Simulation summary

compound, space group, experimental value, method, calculated band gap [eV]
Al3Cu2FeScZr2, "Amm2, #38", -, DFT (r2SCAN), 0.00
LuCuO2, R-3m, -, hybrid DFT (HSE06), 3.91
Au2InMg3, "Pmc21, #26", -, DFT (r2SCAN), 0.00
C24H38Br2NiO2P2, "P-1, #2", -, hybrid DFT (HSE06), 3.60
Pd2SiTi, "Cmcm, #63", -, DFT (r2SCAN), 0.00
Al2CaH4O8Si, "I41/a, #88", -, hybrid DFT (HSE06), 6.70
Cu2F7Na2, "Imma, #74", -, DFT (r2SCAN), 0.00
CaGe2NiSi, "I4mm, #107", -, hybrid DFT (HSE06), 0.00
P2Se, "Cm, #8", -, hybrid DFT (HSE06), 1.05
C28H22N4O2, "P-1, #2", -, hybrid DFT (HSE06), 3.48
IrMn2Rh9, "P4/mmm, #123", -, DFT (r2SCAN), 0.00
Cd2Cl7Cs2Rb, "I4/mmm, #139", -, hybrid DFT (HSE06), 3.88
BiCsI6Pb, "P312, #149", -, hybrid DFT (HSE06), 3.25
AsCu2O7P, "Cm, #8", -, hybrid DFT (HSE06), 4.18
Ba2ClCsS4Sn, "P21/c, #14", "Ba2ClCsS4Sn (α, monoclinic): band gap 2.6 eV", r²SCAN+rVV10, 3.14
BeSnTh, "P63/mmc, #194", -, DFT (r2SCAN), 0.00
YMo2Al4, I4/mmm, -, DFT (r2SCAN), 0.00
CoRh9V2, "P4/mmm, #123", -, hybrid DFT (HSE06), 0.00
AtBr3Fr4, "Cmmm, #65", -, hybrid DFT (HSE06), 4.17
CuLuSrTe3, "Cmcm, #63", -, hybrid DFT (HSE06), 1.25
Cl8CsH2V, "C2/m, #12", -, hybrid DFT (HSE06), 1.81
sodium gadolinium tetrafluoride (NaGdF4), "I41/amd, #141", -, hybrid DFT (HSE06), 9.02
C13H14N6O3, P-1, -, hybrid DFT (HSE06), 4.25
CaCuSe3Y, "Cmcm, #63", -, hybrid DFT (HSE06), 1.83
Ba2BiInO, "P21/m, #11", -, hybrid DFT (HSE06), 0.42
ordered MoSe0.5S1.5, "P3m1, #156", "MoSe0.5S1.5 (alloy, P63/mmc): optical gap 1.79 eV (1 layer, photoluminescence)", GW (G₀W₀@r²SCAN), 1.11
Np2Se5, "P42/nmc, #137", -, hybrid DFT (HSE06), 0.00
NiPdAu2, P4/mmm, -, hybrid DFT (HSE06), 0.00
F7LuZr, "P21, #4", -, hybrid DFT (HSE06), 8.38
Cs3LiO7P2, "C2221, #20", -, hybrid DFT (HSE06), 6.48
Y3AsO7, Cmcm, -, hybrid DFT (HSE06), 4.60
MnSiO3, I41/a, -, r²SCAN+U, 3.17